1. B2 iron rhodium(110) surface, 10.6 Å film: DFT-PBE net magnetic moment 2.14 μB/atom
2. W3MoS8 (Pmm2, No. 25), neutral vacancy on the S sublattice (site 1 of 4), 24-atom cell: PBE+D3(BJ) mean outward shift of the defect site's first shell of neighbours -0.043 Å, largest shift of a host atom 0.051 Å
3. ZrSiN2O (Cm, No. 8): DFT (LDA) mean distance from Zr to its 4 nearest neighbours 2.057 Å
4. L21 TiCo2Sn(110) surface, 8.5 Å film: DFT-PBEsol density of states within about 0.2 eV of the Fermi level 0.789 states/eV per atom, spin polarisation near the Fermi level 4.38 %, largest spin moment on one atom 0.655 μB
5. RuNiGe2 (P21, No. 4): DFT-PBE formation energy -0.26 eV/atom
6. CoNiSi4 (P4/mmm, No. 123), Ge atom occupying a Si lattice site, under -1% of biaxial strain in the (001) plane, 1 in 16: DFT-PBEsol substitution energy 0.72 eV
7. 6R-CaGe2 (R-3m), (11-20) surface, 4.0 Å film: SevenNet-0 (machine-learned potential) surface energy 0.60 J/m2
8. Ge4SeS3 (R3m, No. 160): rVV10 transverse speed of sound in a polycrystal 2.295 km/s, elastic Debye temperature 268.3 K
9. SrCaZn4P4 (C2/m), (010) surface, 4.0 Å film: DFT-r2SCAN surface energy 0.75 J/m2
10. zincblende copper(I) chloride (F-43m, No. 216): revPBE volume 20.9 Å³/atom; vs measured: volume = 19.90 Å³/atom (diffraction)
11. anduoite (ruthenium diarsenide), neutral O interstitial defect, 24-atom cell: DFT-PBEsol largest shift of a host atom 0.277 Å
12. Nb2Se3(010) surface (P21/m, No. 11), 3.4 Å film: DFT-PBEsol (remark: doubtful: it includes the strain energy of another functional's geometry) surface energy 0.83 J/m2